[DFT (PBEsol)] MgNi2P2 (space group I4/mmm), (100) surface, 5.7 Å film: calculated band gap = 0.0 eV
[hybrid DFT (HSE06)] strontium phosphide (space group No. 164), (10-10) surface plane, 17.6 Å film: calculated band gap = 0.5 eV
[HSEsol] Cs2PbF6 (space group P-3m1), (11-20) surface, 9.6 Å film: calculated band gap = 5.6 eV
[PBEsol+SOC] EuGa2Al2 (space group No. 139): calculated band gap = 0.0 eV
[hybrid DFT (HSE06)] CaAuCuGe2 (space group I-4m2), (100) surface, 4.2 Å film: calculated band gap = 0.0 eV
[rev-vdW-DF2] Ti3Rh (space group No. 63), (0 0 1) surface plane, 4.4 Å film: calculated band gap = 0.0 eV
[hybrid DFT (HSE06)] ScZn2Ga2 (space group No. 139), (1 0 0) surface plane, 5.9 Å film: calculated band gap = 0.0 eV
[hybrid DFT (HSE06)] Hf3RuPd2, (110) thin film, about 9 Å thick, with Pt for the outermost Pd: calculated band gap = 0.0 eV
[HSE03] Sr2Ni3 (space group No. 164): calculated band gap = 0.0 eV
[hybrid DFT (HSE06)] Fe3CoNi, (11-20) thin film, about 7 Å thick, with Al for the outermost Fe: calculated band gap = 0.0 eV
[hybrid DFT (HSE06)] La2YRhPd2Sn3, (010) thin film, about 13 Å thick ({10-10} on the underlying hexagonal axes): calculated band gap = 0.0 eV
[rev-vdW-DF2] WMo2S6 (space group No. 8): calculated band gap = 0.9 eV
[hybrid DFT (HSE06)] Co2Pt2Ni7 (space group No. 12), (1 1 0) surface plane, 9.7 Å film: calculated band gap = 0.0 eV
[RS-DDH] LaBiO2Te (space group No. 42): calculated band gap = 1.4 eV
[hybrid DFT (HSE06)] VPd (space group No. 62), (1 0 0) surface plane, 4.6 Å film: calculated band gap = 0.0 eV
[HSE12s] Hf2ZrCo3 (space group No. 123): calculated band gap = 0.0 eV
[r2SCAN+SOC] Ba3Ag2Sn2 (space group No. 12), (0 1 0) surface plane, 4.9 Å film: calculated band gap = 0.0 eV
[hybrid DFT (HSE06)] Al5Ga3P4As4 (space group No. 1): calculated band gap = 0.0 eV
[rev-vdW-DF2] SrAu3Si2 (space group No. 12), (1 0 0) surface plane, 21.9 Å film: calculated band gap = 0.0 eV
[hybrid DFT (HSE06)] KCuS (space group No. 62), (0 0 1) surface plane, 15.5 Å film: calculated band gap = 2.4 eV
[HISS] InGa3BP5 (space group No. 160), (11-20) surface plane, 7.6 Å film: calculated band gap = 2.0 eV
[HISS] Y2SiSe (space group No. 141), (1 1 0) surface plane, 8.1 Å film: calculated band gap = 0.0 eV
[r2SCAN+rVV10] Mn4RhCo3 (space group No. 139), (1 0 0) surface plane, 8.1 Å film: calculated band gap = 0.0 eV
[TASK] NaAsS2 (space group C2/c), (001) surface, 13.7 Å film: calculated band gap = 1.9 eV; vs expt.: bulk NaAsS2 (P21/c): band gap = 2.23 eV